Compound, Space group, System, Theory, Calculated smallest valence-to-conduction band gap at the same k-point [eV], expt.
C₁₆F₈I₂, #14, pressurized to 4 GPa, DD-r2SCANH, 3.499, -
Sr₃SiO, #74, -, HSE06, 0.616, "Sr3SiO (Pnma): band gap = 0.84 eV (powder, diffuse reflectance)"